First-principles data

Compound  Symmetry  Case  observed  Functional  Remark  Result
ordered Mg0.5Cd0.5SnP2  I-4  +2% equibiaxial strain in (001)  -  DFT-PBEsol  -  ε_zz (z normal to the (001) plane) -2.481 %
Cd5MgS6  Cm  -  -  DFT-r2SCAN  -  crystal density 4.321 g/cc; average nearest-neighbor distance ⟨d_NN⟩ 2.504 angstrom; lattice parameter a 7.156 angstrom; b-axis lattice constant 12.40 angstrom; c lattice constant 7.156 angstrom; ∠(a, c) of the conventional cell 109.5 degrees
ordered CdS0.8Se0.2  R3m  -  -  DFT-PBE  -  crystal density 4.765 g/cc; average nearest-neighbor distance ⟨d_NN⟩ 2.578 angstrom; lattice parameter a 4.231 angstrom; c lattice constant 51.87 angstrom; mean distance d_avg of the 4 nearest atoms from the Cd site 2.593 angstrom
Si6GeSn5  P3m1  -  -  DFT-PBEsol  doubtful  C44 28.57 GPa; Poisson's ratio (Voigt–Reuss–Hill average) 0.267; calculated Vickers hardness (empirical relation) 4.883 GPa; polycrystalline longitudinal sound velocity 4.862 km/s; speed of sound (shear waves, polycrystal) 2.740 km/s; Debye temperature from elastic constants 303.2 K
Ho2MnSi3  P6/mmm  -  -  DFT-PBE  -  lattice parameter a 8.148 angstrom; c lattice constant 3.891 angstrom
Na2Re2NiO7  Cmcm  -  -  PBE+U  -  heat of formation -1.7 eV/atom
ordered Si0.5Sn0.5  I-4m2  -  -  GFN1-xTB (tight binding)  -  atomic volume 19 A^3/atom
LiSb2NbO6  P4mm  -  -  DFT (LDA)  -  m_e* 0.58 m_e
YTaBr2Cl6  P1  uniaxially strained by +1% along [001]  -  DFT-PBE  doubtful  orientationally averaged effective hole mass (harmonic average) 2.437 m_e
IrNi2Au  Pmmm  pressure: 3 GPa  -  MS2  -  N(E) within ~0.2 eV of E_F 1.014 states/eV per atom; mean carrier speed at the Fermi energy 3.059 10⁵ m/s; spin polarisation in the vicinity of the Fermi level -7.08 %; maximum atom-resolved spin moment 0.645 Bohr magnetons
Th5Sn3  P63/mcm  -  volume = 30.53 Å³/atom (diffraction)  DFT-r2SCAN  -  atomic volume 31 A^3/atom
Na5InGe2  P21/m  +1.6% uniaxial strain along [100], other dimensions held  -  MACE-MPA-0 (machine-learned potential)  -  ΔE vs. the undeformed cell 0.663 meV atom⁻¹; uniaxial normal stress (compression negative) 0.459 GPa